DFT results

Within r²SCAN+SOC, orthorhombic InPS3 (Immm) is found to have a computed minimum direct band gap of 2.010 eV.

Within PET-OMAD-S (machine-learned potential), tetragonal silver copper aluminum telluride AgCuAl2Te4 (I-42m) is found to have a bulk elastic modulus of 52 GPa.

Within r²SCAN, orthorhombic calcium mercury fluoride Ca2HgF6 (Immm) ((001) biaxial strain, ε∥ = +2.4%, ε⊥ = 0) is found to have an energy relative to the unstrained structure of 9.720 meV per atom and an average in-plane normal stress (+ tensile, − compressive) of 4.452 GPa.

Within PET-OMat-S (machine-learned potential), trigonal lanthanum scandium indium nitride LaSc2In3N6 (P3m1) is found to have a heat of formation of -0.69 eV/atom.

Within AM05, Be2Zn4Se4STe (P1) (remark: doubtful: it includes the strain energy of another functional's geometry) is found to have a heat of formation of -0.61 eV/atom.

tetragonal ordered Mg0.2Zn0.8S (I-4) was studied in HSE12s, where its computed band gap Eg equals 3.75 eV.

orthorhombic Na5H4Cl (Immm) was studied in HSE, where its θD from elastic constants equals 428.6 K.

trigonal Sn2PtS3Se3 (P3m1) (+2.4% axial strain in the [0001] direction) was studied in r²SCAN+D3(BJ), where its average transverse strain equals -0.190 %.

monoclinic Al2NP (Cm) (-1% axial strain in the [100] direction) was studied in r²SCAN, where its lattice parameter a equals 11.31 Å, its b-axis length equals 3.461 Å, its c-axis length equals 6.069 Å, its density equals 2.816 g/cc, its average nearest-neighbour interatomic distance equals 2.015 Å and its smallest first-neighbour distance of phosphorus equals 2.291 Å.

Within GGA-PBEsol, tetragonal intermetallic YAu5 (P4/mmm) is found to have a heat of formation of -0.40 eV/atom.

Within r²SCANh, trigonal strontium silver telluride SrAg2Te2 (P-3m1) is found to have a computed band gap Eg of 1.90 eV.

HfZrNb2Ge2 (I4mm) was studied in HISS, where its computed band gap Eg equals 0.00 eV.

Within SevenNet-l3i5 (machine-learned potential), tetragonal intermetallic TiVW2 (P4/mmm) is found to have a bulk elastic modulus of 204 GPa.

cubic intermetallic TaMnCoAl (F-43m) (at p = 1.5 GPa) was studied in HSE, where its computed band gap Eg equals 1.49 eV.

Within PBEsol+DMFT, Sc2CoIn (P4/mmm) (-1.5% biaxial strain in the (100) plane) is found to have a maximum dynamically screened moment of a d shell in the paramagnetic state of 0.566 μ_B, a maximum instantaneous local moment of a d shell of 1.515 μ_B and a quasiparticle mass enhancement of 1.730.

Cu2SnTe3 (Imm2) (+1% biaxial strain in the (010) plane) was studied in r²SCAN, where its lowest zone-centre optic mode frequency (negative when imaginary) equals 48.39 1/cm.

Within PET-OMAD-S (machine-learned potential), orthorhombic yttrium scandium indium nitride Y2Sc2InN5 (Immm) is found to have an atomic volume of 12.7 A^3/atom.

Within GFN1-xTB (tight binding), laitakarite (Bi4Se3) (R-3m) (+2% biaxial strain in the (0001) plane) is found to have a lowest zone-centre optic mode frequency (negative when imaginary) of 23.91 1/cm.

Within GGA-PBEsol, tetragonal Li2TlSbO4 (I-42m) is found to have a bulk elastic modulus of 54 GPa.

Within r²SCAN, 27R-SiC (R3m) (+1% uniaxial strain along [0001]) is found to have an atomic volume of 10.4 A^3/atom. Experiment gives unstrained SiC (27-layer polytype, R3m) a volume of 10.34 Å³/atom (diffraction).

rhombohedral Sc2GeSb (R-3m) was studied in r²SCAN, where its lowest zone-centre optic mode frequency (negative when imaginary) equals 128.0 1/cm.

tetragonal Ti6Si2C (P4/mmm) was studied in HSE, where its computed band gap Eg equals 0.00 eV.

Within HSE, rhombohedral ordered Ba0.5Sr0.5SO4 (R-3) (at p = 5 GPa) (remark: without LO-TO splitting) is found to have a highest Γ-point phonon frequency of 1211 1/cm.

hexagonal Zn3STe2 (P63mc) was studied in r²SCAN, where its lowest zone-centre optic mode frequency (negative when imaginary) equals 28.20 1/cm, its average κL at 300 K equals 6.802 W/m-K, its lattice contribution to the thermal conductivity normal to the c axis at 300 K equals 7.146 W/m-K, its phonon thermal conductivity along the c-axis at 300 K equals 6.115 W/m-K and its average lattice thermal conductivity of the isotopically pure crystal at 300 K equals 6.985 W/m-K.